mercury thiogallate (HgGa2S4) in No. 82 (constrained to the HgGa2Se4 lattice) was studied in PET-OMat-S (machine-learned potential), where its bulk modulus equals 22 GPa. Measurements on HgGa2S4 (defect chalcopyrite, I-4) find a bulk modulus of 48.1 GPa (powder, high-pressure experiment).
Within GGA-PBE, CdSc2O4 in No. 227 is found to have a bulk modulus of 140 GPa.
Within GGA-PBE, cubic SrHfO3 in Pm-3m is found to have a bulk modulus of 164 GPa.
hexagonal close-packed nickel was studied in MEAM (force field), where its bulk modulus equals 187 GPa. Experiment gives Ni (Fm-3m) a bulk modulus of 177 GPa (298 K).
Co4HfTiGe4 in No. 65 was studied in GGA-PBE, where its bulk modulus equals 158 GPa.
Within GGA-PBE, copper (Cu) in No. 225 (remark: doubtful) is found to have a bulk modulus of 152 GPa. Measurements on it find a bulk modulus of 131 GPa (approximate).
Within MACE-MPA-0+D3(BJ) (machine-learned potential), SnSi4C5 in No. 119 is found to have a bulk modulus of 207 GPa.
FeAuNi2 in R-3m was studied in EAM (force field), where its bulk modulus equals 133 GPa.
LiCaZn2 in F-43m was studied in MACE-MPA-0 (machine-learned potential), where its bulk modulus equals 38 GPa.
LiAgS in F-43m was studied in MACE-MPA-0 (machine-learned potential), where its bulk modulus equals 48 GPa.
Mg3Bi in No. 221 was studied in GGA-PBE, where its bulk modulus equals 40 GPa.
Within r²SCAN, wurtzite cadmium(II) sulfide in No. 186 is found to have a bulk modulus of 60 GPa. When CdS (P63mc) is measured, the bulk modulus is 59 GPa (hexagonal, 293 K, polycrystal average from single-crystal data).
Ga3As2Sb in No. 119 was studied in r²SCAN, where its bulk modulus equals 65 GPa.
Within GGA-PBE, Hf3TiO8 in No. 215 is found to have a bulk modulus of 225 GPa.
MgHg5S6 in No. 8 was studied in PET-OMat-S (machine-learned potential), where its bulk modulus equals 51 GPa.
NbZn3 in No. 221 (constrained to the VZn3 lattice) was studied in GGA-PBE, where its bulk modulus equals 189 GPa.
tetracobalt nitride (Co4N) in No. 221 (constrained to the Mn4N lattice) was studied in SevenNet-l3i5 (machine-learned potential), where its bulk modulus equals 197 GPa.
SbTaO4 in No. 65 was studied in MACE-MPA-0 (machine-learned potential), where its bulk modulus equals 151 GPa.
Within PET-MAD-S 1.6 (machine-learned potential), Li2AgAl in No. 216 is found to have a bulk modulus of 47 GPa.
Within MACE-MPA-0+D3(BJ) (machine-learned potential), CaMgPI in No. 160 is found to have a bulk modulus of 48 GPa.
Within SevenNet-l3i5 (machine-learned potential), Sr2HfTiN4 in No. 12 is found to have a bulk modulus of 138 GPa.
L21 Co2CrSi was studied in GGA-PBE, where its bulk modulus equals 226 GPa.
Within GGA-PBEsol, rock-salt SrS in Fm-3m is found to have a bulk modulus of 53 GPa. When SrS (Fm-3m) is measured, the bulk modulus is 58 GPa (powder).
Within SevenNet-0 (machine-learned potential), Li2PbTa2O7 in No. 139 is found to have a bulk modulus of 109 GPa.